First-principles data

[PBEsol+D3(BJ)] CdZnSeS in R3m: calculated E_g = 0.5 eV; vs expt.: Cd0.5Zn0.5S0.5Se0.5 (wurtzite, P63mc): band gap = 2.45 eV (film, 300 K, optical transmission)
[r2SCAN+rVV10] CdInAlS4, ultrathin sheet (remark: doubtful): IP = 5.4 eV
[r2SCAN] WSeTe, sheet, two layers, parallel, Se over W (remark: doubtful): IP = 4.1 eV
[r2SCAN] BiSbTe3, sheet, two layers, parallel, Te over Te: calculated E_g = 0.9 eV
[MACE-MPA-0 (machine-learned potential)] LiAgTa2O6 in R32, 1 + 1 superlattice: θ_D from elastic constants = 460.9 K
[PBE+D3(BJ)] Tl2Ga2SSe3 in P3m1: cell length a = 3.905 angstrom, lattice parameter c = 16.12 angstrom, calculated density = 6.375 g/cm3, average nearest-neighbor distance ⟨d_NN⟩ = 2.572 angstrom, average distance between Ga and its 4 nearest neighbours = 2.542 angstrom
[PBE] Fe2CoNiB4 in Pm, 1 + 1 superlattice: calculated density = 7.170 g/cm3, average nearest-neighbor distance ⟨d_NN⟩ = 1.960 angstrom, cell length a = 3.976 angstrom, b = 2.984 angstrom, lattice parameter c = 5.322 angstrom, angle β between the conventional lattice vectors a and c = 90.92 °
[LDA] TaWCN in P3m1, 3 + 3 superlattice: E_form = -0.2 eV/atom
[PBE] InGaPAs in Pmm2: cell length a = 4.111 angstrom, b = 4.138 angstrom, lattice parameter c = 5.880 angstrom, calculated density = 4.821 g/cm3, average nearest-neighbor distance ⟨d_NN⟩ = 2.486 angstrom, average distance between As and its 4 nearest neighbours = 2.565 angstrom
[LDA] ordered PtGe0.5Si0.5 in Pmc21: near-Fermi-level density of states (DOS, window half-width ≈ 0.4 eV) = 0.268 states/eV per atom
[PBEsol] Mn6AgZnC2 in P4/mmm: near-Fermi-level density of states (DOS, window half-width ≈ 0.4 eV) = 0.746 states/eV per atom, spin polarization near the Fermi level = -21.48 %, largest on-site spin moment = 2.766 μ_B
[MS2] MoS2, ultrathin sheet: electron affinity χ = 4.3 eV
[PET-OMat-S (machine-learned potential)] YAl2SiGe in P3m1, 1 + 1 superlattice: arithmetic mean of the Voigt and Reuss shear moduli = 40.46 GPa, VRH-averaged elastic modulus E = 102.0 GPa, frequency of the highest optical mode at Γ in the computed cell = 356.2 1/cm, VRH Poisson's ratio = 0.260, longitudinal sound velocity v_l (polycrystalline) = 5.639 km/s, transverse sound velocity v_t of the polycrystalline aggregate = 3.210 km/s
[WC] hexagonal close-packed Ir: near-Fermi-level density of states (DOS, window half-width ≈ 0.4 eV) = 1.180 states/eV per atom
[PET-OMat-S (machine-learned potential)] PdNiTe4 in P2/m: E_form = -0.3 eV/atom
[SevenNet-0 (machine-learned potential)] Cu2InSb in Pmn21: arithmetic mean of the Voigt and Reuss shear moduli = 7.58 GPa, VRH-averaged elastic modulus E = 21.99 GPa, frequency of the highest optical mode at Γ in the computed cell = 171.5 1/cm